First-principles data

compound, space group, case, functional, remark, result, observed
trigonal Hf2WV2Se10, "P-3m1, trigonal", -, DFT (LDA), doubtful, volume 20.0 Å³ per atom, -
tetragonal Y3ZnGa2, "P4/mmm, tetragonal", -, DFT (PBEsol), -, density of states within about 0.4 eV of the Fermi level 0.580 states/eV per atom, -
hexagonal PtNi6Ge, "P-6m2, hexagonal", ferromagnetic (0001) planes stacked antiferromagnetically, DFT (LDA), -, density of states within about 0.2 eV of the Fermi level 1.627 states/eV per atom; spin polarisation near the Fermi level -25.52 %; largest spin moment on one atom 0.215 μB; energy relative to the ferromagnetic start 0.00 meV per Ni atom, -
AuAg2Sn4, C2/m, +1.5% biaxial strain in the (001) plane, DFT (r2SCAN), -, volume 23.8 Å³ per atom, -
PbHg2ZnSe4, Pm, -, DFT (r2SCAN), -, mean distance from the Hg site to its 4 nearest neighbours 2.710 Å, -
CoPt2Cu2Al, Fmm2, at 12 GPa, EV93, -, net moment 0.22 μB per atom, -
TiNiSn, F-43m, on the lattice of ZrNiSn, DFT (r2SCAN), -, net moment 0.00 μB per atom, -
rhombohedral In3Ga4Sb3As4, "R3m, rhombohedral", biaxially strained by -1% in the (10-10) plane, DFT (PBEsol), -, volume 27.2 Å³ per atom, -
orthorhombic HfCoSi, "Pnma, orthorhombic", biaxially strained by +2% in the (010) plane, DFT (r2SCAN), -, volume 14.5 Å³ per atom, -
monoclinic Sr2LuNbO6, "C2/m, monoclinic", same cell size and shape as Sr2LaNbO6, hybrid DFT (HSE06), -, theoretical smallest direct gap 4.707 eV, -
hexagonal CoCN2, "P6_3/mmc, hexagonal", -, r²SCAN+rVV10, -, theoretical band gap 0.00 eV, -
AuCu3Sn4, P-3m1, -, PET-MAD-S 1.6 (machine-learned potential), -, energy of formation -0.02 eV per atom, -
BaRhCoSn2, P4/nmm, -, SevenNet-l3i5 (machine-learned potential), -, lowest optical phonon at the zone centre (negative if imaginary) 50.32 cm⁻¹, -
hexagonal Cr3GaC2, "P6_3/mmc, hexagonal", +1% axial strain in the [11-20] direction, PET-OMat-S (machine-learned potential), -, "energy relative to the unstrained cell 0.847 meV/atom; uniaxial stress, positive in tension 2.575 GPa", -
Pt5Al6, Immm, -, r²SCAN+rVV10, -, volume 15.0 Å³ per atom, -
Cu3As, Pm-3n, -, DFT (PBEsol), -, volume 12.8 Å³ per atom, Cu3As (P-3c1): volume = 13.48 Å³/atom (diffraction)